Computed values

KLaSn2O6 in P4/mmm, +2.4% biaxial strain in the (001) plane, other dimensions held
functional: mBJ
calculated band gap: 2.26 eV

niobium(V) oxide in Pmmn, no. 59
functional: DFT-r2SCAN
hole mass (harmonic mean over directions): 2.135 m_e

Co₃Te₄ in Fd3̄m, no. 227, +1% biaxial strain in the (001) plane
functional: DFT-r2SCAN
magnetic moment: 0.16 μB/atom

CsO in Immm, at 1 GPa
functional: DFT (LDA)
calculated band gap: 1.88 eV

Sc₂GaN₃ in I4/mmm, no. 139
functional: DFT-PBEsol
bulk modulus: 210 GPa

IrSi in P213
functional: PET-OMat-S (machine-learned potential)
volume: 13.6 Å³/atom
experiment: IrSi (Pnma): volume 13.99 Å³/atom (diffraction)

cadmium germanium phosphide in R3m, no. 160
functional: r²SCAN+D3(BJ)
calculated band gap: 0.00 eV
experiment: CdGeP2 (chalcopyrite, I-42d): band gap 1.72 eV (300 K, direct, undoped)

h-BN in P63/mmc, -2.4% uniaxial strain along [1-100]
functional: SCAN
remark: doubtful: the cells may differ in a second way, such as a distortion that only some of them made, so their differences needn't come from the stated change
calculated band gap: 4.07 eV
experiment: unstrained BN (hexagonal, P63/mmc): band gap 6.4 eV (approximate)

ordered Hf₀.₅Ti₀.₅O₂ in Cm, no. 8, +3% biaxial strain in the (010) plane
functional: DFT-r2SCAN
remark: doubtful
hole mass (harmonic mean over directions): 4.187 m_e
energy relative to the unstrained cell: 23.02 meV/atom

Ba₄HfZrTi₂O₁₂ in Amm2, no. 38
functional: DFT-PBE
longest distance from Zr to its first shell of neighbours: 2.135 Å

CaAl₂PbO₆ in P4/mmm, no. 123
functional: r²SCAN+rVV10
remark: doubtful: the average over energy may be far from the value at the Fermi level itself, and can even change the other way
density of states within about 0.2 eV of the Fermi level: 0.510 states/eV per atom

zirconium monosilicide in Cmmm, no. 65
functional: DFT-r2SCAN
density: 5.423 g/cm³
mean distance to the nearest neighbour: 2.731 Å
lattice constant a: 3.920 Å
lattice constant b: 4.899 Å
lattice constant c: 3.805 Å
mean distance from the Zr site to its 12 nearest neighbours: 2.990 Å
experiment: ZrSi (phase not stated): density 5.56 g/cm³ (X-ray)

BaSrCaMgSi₂O₈ in P3m1, no. 156, +3% uniaxial strain along [0001], other dimensions held
functional: DFT-PBE
energy relative to the unstrained cell: 7.310 meV/atom
uniaxial stress, positive in tension: 5.893 GPa

paraelectric lithium tantalate, -2% uniaxial strain along [0001]
functional: DFT-PBEsol
mean transverse strain: 0.587 %

CrO3 in Ama2, +0.8% biaxial strain in the (010) plane
functional: PBE+D3(BJ)
volume: 14.7 Å³/atom
experiment: unstrained CrO3 (Ama2): volume 14.71 Å³/atom (diffraction)

ordered Sn₀.₁Si₀.₉ in I4̄, no. 82
functional: DFT-r2SCAN
formation energy: 0.04 eV/atom